Computed values

crystal	space group	case	theory	remark	result	observed
MoWS2Se2	No. 187	-3% biaxial strain in the (0001) plane	PBE+D3(BJ)	-	energy relative to the unstrained cell 29.37 meV/atom; mean in-plane stress, positive in tension -8.774 GPa	-
W3Ge2Si4	Cm	+2.25% biaxial strain in the (100) plane	LAK	doubtful	density of states within about 0.2 eV of the Fermi level 0.088 states/eV per atom	-
SnSi5C6	No. 156	-1.5% uniaxial strain along [0001]	r2SCAN+D3(BJ)-ATM	-	volume 11.0 Å³ per atom	-
AgMo	No. 51	-	r2SCAN meta-GGA	-	volume 16.3 Å³ per atom	-
NiPdPt2Si4	No. 6	-	DFT (PBEsol)	-	formation energy -0.66 eV per atom	-
SnSi4C3Ge2	R3m	-	GFN1-xTB (tight binding)	-	volume 15.9 Å³ per atom	-
MnCrO4	No. 65	-0.75% uniaxial strain along [100]	PET-OMat-S (machine-learned potential)	-	volume 9.8 Å³ per atom	unstrained MnCrO4 (Cmcm): volume = 12.84 Å³/atom (298 K, diffraction)
BiSbSe2Te	-	2D sheet, +1% uniaxial strain along a shortest lattice vector	PBE+D3(BJ)	-	electron affinity 4.71 eV	-
SrCaZr2O6	Imm2	at 20 GPa	SevenNet-0+D3(BJ) (machine-learned potential)	-	volume 12.3 Å³ per atom	-
Mn2ThSi2	No. 139	-	AM05	not the ground state	net magnetic moment 0.69 μB per atom	-
MoB	No. 141	-2.4% biaxial strain in the (001) plane	DFT (PBE)	doubtful: the average over energy may be far from the value at the Fermi level itself, and can even change the other way	density of states within about 0.2 eV of the Fermi level 0.315 states/eV per atom	-
Tl3SbTe3	No. 160	+4.5% shear strain between [1-100] and [0001]	DFT (PBE)	-	mean electron effective mass 0.20 electron masses	-
InBiAsSb	No. 160	-	DFT (PBEsol)	-	density of states within about 0.2 eV of the Fermi level 0.573 states/eV per atom	-
TaNb2P3	I4/mmm	-	DFT (PBE)	doubtful: it includes the strain energy of another functional's geometry	formation energy -0.58 eV per atom	-
TiHfPb2O6	No. 38	-	SevenNet-l3i5 (machine-learned potential)	-	lowest optical phonon at the zone centre (negative if imaginary) -47.18 cm⁻¹	-
Ge5Si3	No. 156	-3.6% uniaxial strain along [0001], other dimensions held	GFN1-xTB (tight binding)	-	energy relative to the unstrained cell 14.26 meV/atom; uniaxial stress, positive in tension -5.582 GPa	-